triclinic C18H10Te4 (space group P-1); HSE06+D3(BJ) (remark: doubtful: the cell isn't fully relaxed); volume: 12.6 Å3/atom
monoclinic BiAs7S12 (space group Pm); PET-OMAD-S+D3(BJ) (machine-learned potential); volume: 19.7 Å3/atom
tetragonal CoPt6In (space group P4/mmm), biaxial ε∥ = +1%, (001) plane; PBEsol (remark: not the ground state); volume: 15.1 Å3/atom
orthorhombic NbPd2 (space group Immm), under 3 GPa pressure; r2SCAN; volume: 15.4 Å3/atom
cubic inverse perovskite Ca3GeO; PBEsol; volume: 20.4 Å3/atom [expt.: volume = 21.14 Å³/atom (diffraction)]
CaIrO3-type MgSiO3, +1.2% strain applied along the [100] axis; HSE06; volume: 8.2 Å3/atom [expt.: unstrained MgSiO3 (Pbca): volume = 10.41 Å³/atom (diffraction)]
triclinic ZrPtS4 (space group P-1); r2SCAN+D3(BJ); volume: 21.2 Å3/atom
tetragonal CoVAl (space group I4mm); BEEF-vdW; volume: 12.5 Å3/atom